DFT results

LiCa₂AgCl₆ [R3] | PBEsol+D3(BJ) | volume 22.9 Å³ per atom
ZnAl₂Se₄ [P4̄2m] | LDA | volume 22.6 Å³ per atom [lab value: ZnAl2Se4 (I-4): volume = 23.58 Å³/atom (diffraction)]
In₄AlP₂Sb₃ [R3m] | BEEF-vdW | volume 31.6 Å³ per atom
Ag₂H₆As₂IBr [Pm] | r2SCAN | volume 19.4 Å³ per atom
BaMgSe₂ [Cmcm] | PET-OMat-S (machine-learned potential) | volume 30.4 Å³ per atom
monoclinic HfO₂ [P2₁/c], 4 GPa | PBEsol | volume 11.2 Å³ per atom [lab value: HfO2 (P21/c) at ambient pressure: volume = 11.53 Å³/atom (diffraction)]
Be₂Si₂P₃Sb [C2] | HSE06 | volume 18.3 Å³ per atom
RbBr₂ [C2/m] | r2SCAN | volume 41.3 Å³ per atom
rhombohedral perovskite KNbO₃ | LDA | volume 12.4 Å³ per atom [lab value: KNbO3 (P4mm): volume = 12.98 Å³/atom (diffraction)]
ordered Mg₀.₄Zn₀.₆O [I4̄m2], 6 GPa | PET-OMAD-S+D3(BJ) (machine-learned potential) | volume 11.2 Å³ per atom
NbNi₃ [Pm3̄m] | HSE06 | volume 12.1 Å³ per atom [lab value: NbNi3 (Pmmn): volume = 12.44 Å³/atom (diffraction)]
Cu₂SiS₃ [Cmc2₁], uniaxial [100] strain of -2% | r2SCAN | volume 17.3 Å³ per atom
BaHfBi₂O₈ [C2/m] | PBEsol | volume 15.8 Å³ per atom
ordered Ba₀.₅Ca₀.₅Si₂ [I4̄m2] | r2SCAN | volume 23.1 Å³ per atom
Ta₂CrIr [P4/mmm], 16 GPa | LDA | volume 14.1 Å³ per atom
BaHgSe₂ [Amm2], uniaxial [100] strain of +1% | r2SCAN+D3(BJ)+SOC | volume 31.2 Å³ per atom [lab value: unstrained BaHgSe2 (Pmc21): volume = 30.76 Å³/atom (153 K, diffraction)]
Zr₃Co₆AlIn₂ [Immm] | PBEsol | volume 14.4 Å³ per atom
CsKRb₂Mg₄Sb₄ [I4mm] | r2SCAN | volume 34.4 Å³ per atom
In₄P₂AsSb [P3m1], 4 GPa | r2SCAN | volume 27.0 Å³ per atom
CsInF₃ [Fm3̄m] | r2SCAN | volume 20.6 Å³ per atom
BeCd₃S₄ [P4̄3m] | PBEsol+D3(BJ) | volume 21.1 Å³ per atom
In₃Al₂N₂As₃ [R3m] | PBEsol | volume 20.5 Å³ per atom
wurtzite MnTe | r2SCAN (remark: not the ground state) | volume 32.5 Å³ per atom [lab value: MnTe (P63/mmc): volume = 25.20 Å³/atom (diffraction)]
TiNbAl₆ [C2/m] | SevenNet-l3i5 (machine-learned potential) | volume 16.0 Å³ per atom
BaCaBi₂O₄I₂ [Amm2] | r2SCAN | volume 23.6 Å³ per atom
BaCu₂HfS₄ [I222], uniaxial [100] strain of -1.2% | AM05 | volume 23.0 Å³ per atom
BaTiO₃ [R3̄] | r2SCAN | volume 14.4 Å³ per atom [lab value: BaTiO3 (R3m): volume = 12.84 Å³/atom (diffraction)]
ordered Ta₀.₅Nb₀.₅Pd [P4/mmm] | HSE06 | volume 16.0 Å³ per atom
Zn₂GaAl₃O₈ [R3̄m] | r2SCAN | volume 9.6 Å³ per atom
CdI2-type SiS2 [P-3m1], +0.75% uniaxial strain along [11-20] | PBEsol+D3 | volume 17.5 Å³ per atom [lab value: unstrained SiS2 (I-42d): volume = 21.34 Å³/atom (diffraction)]
Ba₂AgP [R3̄m] | vdW-DF3-opt1 | volume 37.0 Å³ per atom
BaAgAu₂Zn [I4̄m2] | r2SCAN+SOC | volume 23.5 Å³ per atom